Calculated properties

PBE0 gives B11 TiAg in P4/nmm a volume of 17 A^3/atom. Experimentally, TiAg (P4/mmm) has a volume of 17.17 Å³/atom (diffraction).

r2SCAN+rVV10 predicts that gadolinium sesquioxide in Ia-3 has a volume of 16 A^3/atom. In experiments on it, the volume is 15.70 Å³/atom (diffraction).

r2SCAN+D3 predicts that C15b ZrNi5 has a volume of 12 A^3/atom.

HSE06 gives NdB4 in P4/mbm a volume of 11 A^3/atom. As measured, it has a volume of 10.56 Å³/atom (diffraction).

LDA gives L12 TaRh3 a volume of 14 A^3/atom. When it is measured, the volume is 14.38 Å³/atom (diffraction).

r2SCAN+rVV10 gives Dy-211 (BaDy2CuO5) a volume of 13 A^3/atom. As measured, it has a volume of 13.73 Å³/atom (diffraction).

PBE+D3 predicts that AgInTe2 in I-42d has a volume of 33 A^3/atom. Experimentally, it has a volume of 33.02 Å³/atom (diffraction).

r2SCANh gives LiCrGe2O6 in P21/c a volume of 11 A^3/atom. Experiment gives LiCrGe2O6 (P21/c) a volume of 10.79 Å³/atom (295 K, diffraction).

SCAN gives sodium iodide in Fm-3m a volume of 33 A^3/atom. Experiment gives it a volume of 33.90 Å³/atom (diffraction).

r2SCAN+D3 predicts that layered perovskite Sr2RuO4 in I4/mmm has a volume of 14 A^3/atom. When Sr2RuO4 (I4/mmm) is measured, the volume is 13.75 Å³/atom (diffraction).

MS2 predicts that sanmartinite (zinc tungsten oxide) has a volume of 11 A^3/atom. In the lab, ZnWO4 (P2/c) shows a volume of 11.03 Å³/atom (diffraction).

r2SCAN predicts that Ba3GeS5 in Pnma has a volume of 28 A^3/atom. In experiments on Ba3GeS5 (Pnma), the volume is 27.49 Å³/atom (296 K, diffraction).

RPBE gives L12 LuPt3 in Pm-3m a volume of 17 A^3/atom. Experimentally, LuPt3 (Pm-3m) has a volume of 16.33 Å³/atom (diffraction).

PBEsol gives copper(I) chromite in R-3m a volume of 10 A^3/atom. As measured, it has a volume of 10.91 Å³/atom (diffraction).

optB86b-vdW gives Na2ZnGe2Se6 in I4/mcm a volume of 26 A^3/atom. As measured, it has a volume of 25.62 Å³/atom (293 K, diffraction).

r2SCAN gives the cesium mercury sulfide Cs2Hg3S4 in Ibam a volume of 30 A^3/atom. In experiments on it, the volume is 29.19 Å³/atom (293 K, diffraction).

PBE0 predicts that ε-iron monosilicide in P213 has a volume of 11 A^3/atom.

revTPSS predicts that hexagonal InGaO3 in P63/mmc has a volume of 12 A^3/atom. Experiment gives InGaO3 (P63/mmc) a volume of 11.42 Å³/atom (diffraction).

HSE06 gives tellurium(IV) chloride in C2/c (remark: it relaxed far from the starting structure) a volume of 39 A^3/atom. Measurements on TeCl4 (C2/c) find a volume of 30.23 Å³/atom (diffraction).

LDA predicts that rock-salt HfC in Fm-3m has a volume of 12 A^3/atom.

PBE+D3 predicts that tetragonal gadolinium dicarbide has a volume of 14 A^3/atom.

revPBE gives copper cobalt tin sulphide in I-42m a volume of 20 A^3/atom. As measured, it has a volume of 19.63 Å³/atom (diffraction).

BLYP predicts that orthorhombic gadolinium orthoaluminate has a volume of 11 A^3/atom. Measurements on it find a volume of 10.38 Å³/atom (295 K, diffraction).

PBEsol predicts that barium manganese trioxide in P63mc has a volume of 13 A^3/atom. Experimentally, BaMnO3 (P63/mmc) has a volume of 13.03 Å³/atom (diffraction).

PBE0 gives KSi2P3 in C2/c a volume of 23 A^3/atom. Measurements on KSi2P3 (C2/c) find a volume of 22.44 Å³/atom (296 K, diffraction).

revPBE+D3 gives caesium tetrachloromercurate in Pnma a volume of 37 A^3/atom. In the lab, it shows a volume of 35.38 Å³/atom (diffraction).

optB88-vdW gives dicesium chromate in Pnma a volume of 21 A^3/atom. Experiment gives Cs2CrO4 (Pnma) a volume of 20.71 Å³/atom (diffraction).

r2SCANh predicts that zincblende copper monobromide has a volume of 23 A^3/atom. When it is measured, the volume is 23.03 Å³/atom (diffraction).

r2SCAN gives FeSi-type manganese silicide a volume of 12 A^3/atom. Experiment gives MnSi (P213) a volume of 11.82 Å³/atom (diffraction).

HSEsol gives filled skutterudite EuOs4Sb12 a volume of 23 A^3/atom.

HSE06 gives zinc monoselenide a volume of 23 A^3/atom. Experiment gives ZnSe (F-43m) a volume of 22.76 Å³/atom (diffraction).

MS2 predicts that A15 V3Ir in Pm-3n has a volume of 13 A^3/atom. In the lab, it shows a volume of 13.70 Å³/atom (diffraction).